Q: What does DFT-r2SCAN give for AlInAsSb (P2221)?
A: The lowest q = 0 optical phonon frequency ν_opt (minus sign if imaginary) is 47.37 1/cm.

Task: estimate the DFT-r2SCAN result for GaAgS2 (P3m1).
Answer: lowest q = 0 optical phonon frequency ν_opt (minus sign if imaginary) 47.17 1/cm, average ε∞ 8.691 and polarization-averaged long-wavelength refractive index 2.948
Experimentally, GaAgS2 (I-42d) has an electronic permittivity of 5.7 (optical reflectivity). Experimentally, GaAgS2 (chalcopyrite, I-42d) has a refractive index of 2.4 (mid-infrared).

Q: What does SevenNet-l3i5 (machine-learned potential) give for W2HfC3 (P-3m1)?
A: The lowest q = 0 optical phonon frequency ν_opt (minus sign if imaginary) is 60.01 1/cm.

Task: estimate the DFT-PBEsol result for TaHfSi2O7 (C2).
Answer: lowest q = 0 optical phonon frequency ν_opt (minus sign if imaginary) 121.2 1/cm